- tetragonal tantalum sulfide TaS2 [P42/mnm]: DFT (PBEsol) average volume per atom 19.7 Å^3/atom [observed: TaS2 (Fmm2): volume = 35.06 Å³/atom (diffraction)]
- monoclinic H2MgHgO2F2 [Pm]: DFT-LDA reciprocal of the direction-averaged inverse hole effective mass 2.093 m₀, G_Hill 24.40 GPa, aggregate Young's modulus Y (VRH) 67.70 GPa, frequency of the highest optical mode at Γ in the computed cell 3183 cm^-1, Poisson's ratio νH in the Hill approximation 0.387, aggregate compressional wave velocity VP 4.630 km/s
- CaLaPd5As2 [P4/mmm], neutral Pd vacancy (12-fold site), 36-atom cell: r2SCAN meta-GGA largest host-atom relaxation distance 0.558 angstrom
- orthorhombic ZrInSn intermetallic [Cmcm]: DFT (PBEsol) E_f -0.44 eV atom⁻¹